Computed values

According to DFT-LDA, Pt₃Pd₂Cu in P3̄m1 (at 3 GPa) has a volume of 14 Å³ per atom. According to r2SCAN meta-GGA, Ba₂GaAgO₄ in P4/mmm has a volume of 16 Å³ per atom. According to DFT (PBEsol), Zr3VAu2 in Cm has a volume of 19 Å³ per atom. Experiment gives unstrained Ti3C2Si (P63/mmc) a volume of 11.89 Å³/atom (diffraction). According to HSE06 hybrid DFT, Ti3C2Si in P63/mmc (+3% biaxial strain in the (10-10) plane) has a volume of 12 Å³ per atom. According to r2SCAN meta-GGA, RbAgC₂N₂ in R3̄m has a volume of 27 Å³ per atom. At the GFN1-xTB (tight binding) level, Ru₉Pt in P6̄m2 shows a volume of 15 Å³ per atom. According to HSE06+D3, In4TeSeS2 in P1 (Cm order with 50% unlike pairs) has a volume of 30 Å³ per atom. At the r2SCAN meta-GGA level, ordered Sr₀.₅Ca₀.₅PdGa₂Si in C2 shows a volume of 19 Å³ per atom. At the PET-OMat-S (machine-learned potential) level, YZn₂AlGa in Pma2 shows a volume of 19 Å³ per atom. According to MACE-MPA-0 (machine-learned potential), MgLaNi₂Ga₂ in P3̄m1 has a volume of 18 Å³ per atom. At the r2SCAN meta-GGA level, Mo₅Ni₆Al in Immm shows a volume of 13 Å³ per atom. At the r2SCAN meta-GGA level, La2BiAs in P4/mmm (at 2 GPa) shows a volume of 32 Å³ per atom. According to BLYP, BaYLiTe₃ in Cmcm has a volume of 35 Å³ per atom. Experiment gives Nb (Im-3m) a volume of 17.98 Å³/atom (diffraction). According to DFT (PBEsol), A15 columbium has a volume of 18 Å³ per atom. At the HSE06 hybrid DFT level, ordered GaAsSe₁.₅Te₁.₅ in P2/m (-1% uniaxial strain along [010]) shows a volume of 26 Å³ per atom. According to PET-MAD-S 1.6 (machine-learned potential), Zr3NiO in Cmcm (-2% biaxial strain in the (001) plane) has a volume of 16 Å³ per atom. According to BEEF-vdW, La₃Rh₄Si₄ in Immm has a volume of 20 Å³ per atom. According to r2SCAN meta-GGA, Tl2AgSb in Amm2 (at 2 GPa) has a volume of 28 Å³ per atom. According to DFT (PBEsol), DyPtSb in I-4m2 has a volume of 23 Å³ per atom. At the r²SCAN+D3(BJ) level, CF₂OS in P2₁/c shows a volume of 15 Å³ per atom. At the r2SCAN meta-GGA level, Pb2SnMg2Se5 in I4mm shows a volume of 26 Å³ per atom. According to HSE06 hybrid DFT, Mg2NiLi in Fm-3m has a volume of 16 Å³ per atom. At the DFT (PBEsol) level, Fe6In2SnPb3 in Imm2 (at 9 GPa) (remark: not the ground state) shows a volume of 17 Å³ per atom. According to PET-OMat-S (machine-learned potential), ScGaAl₂O₆ in P3̄m1 (-3% uniaxial strain along [0001]) has a volume of 10 Å³ per atom.